Simulation summary

HSE06@PBE predicts that the hexagonal CdSe (112̄0) surface (thickness t = 8.6 Å) has a computed Eg (direct) of 2.353 eV. Measurements on bulk CdSe (P63mc) find a band gap of 1.7 eV (300 K).
GGA-PBEsol gives a (100) slab of cotunnite (PbCl₂) (thickness t = 11.3 Å) a computed Eg (direct) of 2.916 eV. As measured, bulk PbCl2 (orthorhombic, Pnma) has a band gap of 4.86 eV (5 K, from n=1 and n=2 excitons, assumed hydrogenic, exciton series).
GGA-PBEsol predicts that the diamond cubic Si (111) surface (Fd3̄m) (9.5-Å-thick slab passivated with hydrogen) has a computed Eg (direct) of 1.762 eV. In the lab, bulk Si (Fd-3m) shows a smallest direct gap of 3.3 eV (298 K).
LDA gives the AlB₂P₃ (110) surface (Cmc2₁) (thickness t = 15.5 Å) a computed Eg (direct) of 1.380 eV.
r2SCAN+rVV10 gives ThHfSi₂O₈ (I4̄m2) a computed Eg (direct) of 5.561 eV.
HSE predicts that LuLaO₃ (P3m1) has a computed Eg (direct) of 6.003 eV. Experimentally, LuLaO3 (Pnma) has an optical gap of 5.6 eV (at an unstated temperature, on a single crystal).
HSE predicts that the (010) surface of SiGe (Amm2) (9.9 Å film, hydrogen-capped) has a computed Eg (direct) of 1.667 eV.
HSE06@PBE gives a (010) slab of alumotantite (TaAlO₄) (thickness t = 11.3 Å) a computed Eg (direct) of 5.428 eV.
HSE06@PBE gives a two-dimensional crystal of Ga₂TeSe (P3m1) (layer count 2) a computed Eg (direct) of 1.640 eV. When GaTe0.5Se0.5 (alloy, monoclinic, C2/m) is measured, the band gap is 1.8 eV (nanostructure, photoluminescence).
HSE06@PBE predicts that the ZrHfO₄ (001) surface (P2₁/c) (thickness t = 5.3 Å) has a computed Eg (direct) of 5.356 eV.
HSE06@PBE gives a (112̄0) slab of AlGaInAs₃ (ca. 8 Å thick, in the ordered crystal's own setting) a computed Eg (direct) of 2.007 eV.
optB88-vdW gives Sb₂OS₂ (C2/m) a computed Eg (direct) of 1.218 eV.
PW91 predicts that the (001) surface of rock-salt ZnO (Fm-3m) (10.7 Å film) has a computed Eg (direct) of 2.309 eV. When bulk ZnO (P63mc) is measured, the band gap is 3.37 eV (powder, 10 K, photoluminescence).
HSE03 predicts that W₂S₃Se (Pmn2₁) has a computed Eg (direct) of 1.734 eV.
GGA-PBEsol predicts that the AlLaCaO₄ (100) surface (I4mm) (thickness t = 5.6 Å) has a computed Eg (direct) of 2.177 eV.
HSE06@PBE gives a two-dimensional crystal of Sn₂S₃Se (Cm) (layer count 2) a computed Eg (direct) of 1.826 eV.
GGA-PBE predicts that the (11-20) surface of Cd5S3Se2 (R-3m) (4.0 Å film) has a computed Eg (direct) of 1.074 eV.
GGA-PBE predicts that the Hg₂P₃Cl (001) surface (C2/c) (thickness t = 3.7 Å) has a computed Eg (direct) of 2.245 eV.
HSE06@PBE gives a two-dimensional crystal of Bi₃SbTe₆ (Pm) (number of layers: 1) a computed Eg (direct) of 1.567 eV.
HSE gives Sn₃SSeTe (P3m1) a computed Eg (direct) of 0.377 eV.
LDA predicts that a two-dimensional crystal of ε-InSe (layer count 2) has a computed Eg (direct) of 0.948 eV. Experiment gives InSe (P-6m2) an optical gap of 2.84 eV (film, 1 layer, 300 K, photoluminescence).
GLLB-SC gives the Zn₂CdSSe₂ (112̄0) surface (P3m1) (thickness t = 10.1 Å) a computed Eg (direct) of 3.079 eV.
HSE06@PBE gives the ilmenite-type NbLiO₃ (101̄1) surface (thickness t = 17.3 Å) a computed Eg (direct) of 5.616 eV. In experiments on bulk NbLiO3 (R3c), the smallest direct gap is 3.9 eV (single crystal, 298 K, direct transition).
GGA-PBE gives the (001) surface of rock-salt RbF (Fm-3m) (5.7 Å film) a computed Eg (direct) of 4.757 eV. Measurements on bulk RbF (Fm-3m) find a band gap of 10.4 eV.
GGA-PBE gives ilmenite-type TiMgO₃ a computed Eg (direct) of 3.651 eV. In experiments on it, the band gap is 3.7 eV (298 K).
GGA-PBEsol predicts that the hexagonal La₂O₃ (112̄0) surface (thickness t = 9.8 Å) has a computed Eg (direct) of 2.778 eV. Experiment gives La2O3 (C-form, Ia-3) an optical gap of 5.6 eV (film, onset of strong absorption, UV absorption edge).
HSE06@PBE gives the ZnMgO₂ (101̄0) surface (R3̄m) (thickness t = 4.3 Å) a computed Eg (direct) of 2.519 eV. Experimentally, ZnMgO2 (alloy, P63mc) has a band gap of 4.5 eV (film).
HSE06@PBE predicts that the YLaO₃ (112̄0) surface (P3̄m1) (thickness t = 5.7 Å) has a computed Eg (direct) of 3.936 eV.
HSE06@PBE gives the (010) surface of MgZn3O4 (Amm2) (11.7 Å film) (remark: doubtful: the k-points may have missed a band edge, or a crossing of bands) a computed Eg (direct) of 0.243 eV. Experimentally, Mg0.25Zn0.75O (alloy, wurtzite, P63mc) has a band gap of 3.8 eV (film, 300 K, optical absorption).
HSE06@PBE gives the (110) surface of Ag4WO4 (I4/mmm) (9.9 Å film) a computed Eg (direct) of 1.131 eV.
HSEsol gives In₂SeS (P3̄m1) a computed Eg (direct) of 1.289 eV.
HSE03 predicts that the columbite TiO₂ (100) surface (thickness t = 6.9 Å) has a computed Eg (direct) of 3.727 eV. Experiment gives bulk TiO2 (anatase, I41/amd) a smallest direct gap of 3.5 eV.